Computed values

## BiCuO$_2$ (P2/c, no. 13)
DFT-PBEsol results
V/N: 17.6 Å³ per atom

## RaPbW$_2$O$_8$ (C2, no. 5)
DFT-HSE06 results
calculated band gap: 5.08 eV

## Cs$_2$Rb$_2$MoO$_5$ (C2, no. 5)
DFT-r2SCAN results
heat of formation: -1.96 eV per atom

## HgCd (P6/mmm, no. 191)
r2SCAN+rVV10 results
spectral bandwidth of optical hyperbolicity: 0.20 eV
CIE 1976 a,b chroma: 5
L*: 91
a* value: -5
b* component in CIE L*a*b* color space: -2
minimum plasma frequency over polarization directions: 6.95 eV

## Zn2GeSe4 (I-4)
DFT-r2SCAN results
crystal density: 5.15 g/cm3
decomposition energy ΔE$_d$ (compound minus competing phases): 16 meV atom⁻¹
cohesive energy: 3.03 eV per atom

## Mo$_2$AlSi$_2$ (I4/mmm, no. 139)
DFT-r2SCAN results
V/N: 14.2 Å³ per atom

## La$_2$Pt$_2$In (P4/mbm, no. 127)
DFT-r2SCAN results
heat of formation: -1.16 eV per atom

## TlCrSe$_2$ (R3m, no. 160)
DFT-HSE06 results
E$_g$ (HSE06): 0.00 eV

## SrAlSn (P3m1, no. 156)
DFT-r2SCAN results
spectral bandwidth of optical hyperbolicity: 0.00 eV
CIE 1976 a,b chroma: 10
L*: 73
a* value: -5
b* component in CIE L*a*b* color space: 8
minimum plasma frequency over polarization directions: 3.15 eV

## Nb$_2$Se (P4/nmm, no. 129)
DFT-r2SCAN results
V/N: 19.6 Å³ per atom
experiment: Nb2Se (C2/m): volume 18.51 Å³/atom (diffraction)

## Hf$_2$Nb$_3$ (R$\bar{3}$m, no. 166)
DFT-PBE results
heat of formation: 0.09 eV per atom

## hexagonal Laves phase Mg$_2$Ir$_3$Si
DFT-PBEsol results
net magnetic moment μ: 0.00 μ_B/atom

## RbIrTe$_2$ (R$\bar{3}$m, no. 166)
r2SCAN+rVV10 results
net magnetic moment μ: 0.00 μ_B/atom

## KBaAu$_4$ (P6/mmm, no. 191)
DFT-r2SCAN results
heat of formation: -0.56 eV per atom

## KCaP (P4/nmm, no. 129)
DFT-r2SCAN results
V/N: 31.3 Å³ per atom

## La$_2$O$_2$(CN$_2$) (P$\bar{3}$m1, no. 164)
DFT-r2SCAN results
ε$_{elec}$ from r2SCAN: 3.96